triclinic potassium metaarsenate (P-1) by r²SCAN => modulus of elasticity in shear 10 GPa, Young modulus 27 GPa
triclinic Mo6InSe4S4 (P1) by r²SCAN => modulus of elasticity in shear 25 GPa, Young modulus 67 GPa
RbSnO(AsO4) (Pna21) by r²SCAN => modulus of elasticity in shear 42 GPa, Young modulus 106 GPa
monoclinic ZrYF7 (P21) by r²SCAN => modulus of elasticity in shear 32 GPa, Young modulus 79 GPa
orthorhombic Mo12In11FeO48 (Cmmm) by r2SCAN+U => modulus of elasticity in shear 89 GPa, Young modulus 234 GPa
monoclinic ZnPb2O2Cl2 (C2/m) by r2SCAN+rVV10 => modulus of elasticity in shear 20 GPa, Young modulus 52 GPa
trigonal ordered KTe0.5S1.5 (P-3) by r2SCAN+rVV10 => modulus of elasticity in shear 9 GPa, Young modulus 23 GPa
trigonal MgBa3Si2O8 (P-3) by r²SCAN => modulus of elasticity in shear 55 GPa, Young modulus 140 GPa
Sr(PF6)2 (P-4m2) by r2SCAN+rVV10 => modulus of elasticity in shear 6 GPa, Young modulus 17 GPa
orthorhombic PtKGe2 (Cmcm) by r²SCAN => modulus of elasticity in shear 25 GPa, Young modulus 66 GPa
orthorhombic Sr2Na3SbO6 (Fddd) by r²SCAN => modulus of elasticity in shear 36 GPa, Young modulus 93 GPa
Mn12Ge5 (R32) by r²SCAN => modulus of elasticity in shear 40 GPa, Young modulus 102 GPa
cubic Zn23Y6 (Fm-3m) by r²SCAN => modulus of elasticity in shear 49 GPa, Young modulus 122 GPa
lutetium aluminum garnet (LuAG) by r²SCAN => modulus of elasticity in shear 116 GPa, Young modulus 291 GPa; vs measured: shear modulus 115 GPa (single crystal, from single-crystal elastic constants), Young's modulus 300 GPa (ceramic)
rhombohedral Zr5C3N2 (R-3m) by r2SCAN+rVV10 => modulus of elasticity in shear 185 GPa, Young modulus 444 GPa
FeCo4Ni7 (P4/mmm) by r²SCAN => modulus of elasticity in shear 96 GPa, Young modulus 252 GPa
monoclinic Sn2Mn3Cu3Li4O16 (C2/m) by r²SCAN => modulus of elasticity in shear 61 GPa, Young modulus 157 GPa
triclinic TcCd15Hg16O16Se16 (P1) by r²SCAN => modulus of elasticity in shear 13 GPa, Young modulus 35 GPa
wurtzite-stannite CdCu2SiSe4 by r2SCAN+rVV10 => modulus of elasticity in shear 25 GPa, Young modulus 68 GPa
post-spinel Rh2CdO4 by r²SCAN => modulus of elasticity in shear 68 GPa, Young modulus 184 GPa
monoclinic TiCr2Se4 (C2/m) by r²SCAN => modulus of elasticity in shear 44 GPa, Young modulus 110 GPa
orthorhombic GaNi5As2 (Immm) by r²SCAN => modulus of elasticity in shear 64 GPa, Young modulus 172 GPa
orthorhombic ZnMg2O3 (Immm) by r²SCAN => modulus of elasticity in shear 111 GPa, Young modulus 274 GPa
tetragonal Ga2ZnSiSb4 (I-42m) by r2SCAN+rVV10 => modulus of elasticity in shear 35 GPa, Young modulus 87 GPa